First-principles data

ordered MgSn0.5Si0.5N2 (#82) by HSE06@PBE => theoretical band gap E_g 3.23 eV
Mg7S6Se (#44) by PET-OMat-S (machine-learned potential) => G_H 18.78 GPa, Hill Young's modulus E_H 50.42 GPa, Poisson's ratio from the Hill-averaged bulk and shear moduli 0.343, longitudinal sound speed in the polycrystalline material 5.945 km/s, v_t (polycrystal) 2.910 km/s, Debye temperature from elastic constants 339.2 K
K2HF (#123), +2% (110) biaxial strain by HSE06 hybrid DFT => theoretical band gap E_g 5.11 eV
ordered In0.5Ga0.5N (#122) by HSE06 hybrid DFT => theoretical direct gap E_g,dir 1.504 eV; vs observed: In0.5Ga0.5N (alloy, wurtzite, P63mc): band gap 1.75 eV (film, 295 K, optical absorption)
TiTa (#65) by revPBE => atomic volume 18.0 Å³ per atom
TaZrCN (#160) by WC => DOS near E_F (about ±0.2 eV) 0.297 states/eV per atom, average Fermi velocity 7.610 10⁵ m/s
zirconium(IV) silicate (ZrSiO4) (#186) by HSE06@PBE => theoretical direct gap E_g,dir 6.486 eV
NaPt3Al (#191) by SevenNet-0 (machine-learned potential) => C11 219.5 GPa, C12 104.1 GPa, C13 82.49 GPa, C33 235.3 GPa, C44 -1.59 GPa
HfZrAlN3 (#156) by r2SCAN+rVV10 (remark: doubtful: it includes the strain energy of another functional's geometry) => formation energy per atom -1.77 eV per atom
Pb2ZrSnO6 (#42) by DFT (PBE) => energy relative to the Pmm2 ordering -13.27 meV atom⁻¹
ordered ZnS0.75Se0.25 (#156), +2% uniaxial deformation along [0001] by DFT-LDA => m_e* 0.15 m_e
Co2FeMg (Fm-3m) by DFT (PBE) => formation energy per atom 0.06 eV per atom